Computed values

Compound, Space group, System, Functional, Result, experiment
MgB12H9(100) surface, C2, -, r²SCAN, ionization energy 4.77 eV, -
AlPO4 (aluminum phosphate), F222, -, r²SCAN, V/N 15.2 A^3/atom, AlPO4 (P3121): volume 12.86 Å³/atom (diffraction)
Sr4Y4Mn2Fe3Zr3O24, Cc, -, HSE06, calculated Eg^dir 2.10 eV, -
MoGeBi, C2/m, no spin, r²SCAN+rVV10, crystallographic density Dx 9.85 g/cm^3; energy of cohesion 4.25 eV/atom; density of states at the Fermi energy 0.434 per eV per atom, -
Ba2Nb5O9, P4/mmm, -, r²SCAN, B0 194 GPa, -
Y2V2Ge2C, I4/mmm, -, GGA-PBEsol, ΔHf -0.76 eV/atom, -
Mg10MnBi6Te2 (magnesium manganese bismuth telluride), P3m1, -, r²SCAN+rVV10, ΔHf -0.39 eV/atom, -
CuMgOF2, P2/m, -, r²SCAN, maximum on-site magnetic moment 0.60 Bohr magnetons; saturation magnetic polarisation Js 0.00 T; energy change from FM to the most stable non-FM ordering -54 meV per magnetic atom, -
MnFe5B3 (manganese iron boride), C222, -, r²SCAN, V/N 9.3 A^3/atom, -
AgAlO2 (silver aluminate), P6_3/mmc, -, "G0W0@r²SCAN, before the exciton", calculated G0W0 band gap without excitonic effects 2.94 eV, -
Ni4Pd4H, C2/m, -, r²SCAN, calculated band-gap energy 0.00 eV, -
GeSiN2S, C2, -, r²SCAN+rVV10, ΔHf -0.69 eV/atom, -
Mn-Ir-Al compound MnIrAl, P4/mmm, (112) face, r²SCAN, surface energy γ 2.00 J/m2, -
Fe3Ni2Si3 (iron nickel silicide), P6_3/mcm, -, r²SCAN, magnetic moment per atom 0.00 Bohr magnetons per atom, -
ilmenite sodium antimonate, R-3, -, DD-RSH-CAM with spin-orbit coupling, calculated band-gap energy 6.81 eV, band gap 3.6 eV (ilmenite)
MnGe (manganese monogermanide), P6_3/mmc, -, r²SCAN, ΔHf -0.12 eV/atom, -